With PBE, we obtain for CNi2Ta2V2 [I-4m2, No. 119] a volume of 12.9 Å^3/atom.

With WC, we obtain for GaInO3 [P6_3/mmc, No. 194] (+1.6% biaxial strain in the (0001) plane) a directional harmonic mean hole mass ⟨1/mh*⟩⁻¹ of 1.532 mₑ.

With PBE+D3(BJ), we obtain for F12Li2TiW [R-3m, No. 166] (+3% biaxial strain in the (0001) plane) an out-of-plane strain ε⊥ for the (0001) orientation of -2.071 %.

With PBE, we obtain for Ca2MgMoO6 [I4/m, No. 87] a calculated VBM–CBM gap of 2.37 eV.

With PBEsol, we obtain for ordered Si0.5Ge0.5 [Imm2, No. 44] an a-axis length of 3.922 Å, a cell length b of 3.924 Å, a unit-cell parameter c of 27.62 Å, a theoretical density of 3.934 g/cm^3, a mean nearest-neighbour (NN) spacing of 2.391 Å and a shortest Ge–neighbor distance in the first coordination shell of 2.395 Å.

In experiments on HfGeO4 (I41/a), the bulk modulus is 242 GPa (high-pressure angle-dispersive powder X-ray diffraction). With PBE, we obtain for HfGeO4 [Cmmm] a bulk modulus B0 of 208 GPa.

Calculations on ordered YScAl0.5In1.5N4 [P2, No. 3] (+1.5% uniaxial strain along [001], other dimensions held) with PBE yield a mean nearest-neighbour (NN) spacing of 2.237 Å, a shortest Sc–neighbor distance in the first coordination shell of 2.209 Å and a first-shell Sc bond distance (max.) of 2.356 Å.

With RPBE, we obtain for NbAsO5 [P4/nmm] (remark: doubtful) a directional harmonic mean hole mass ⟨1/mh*⟩⁻¹ of 2.122 mₑ.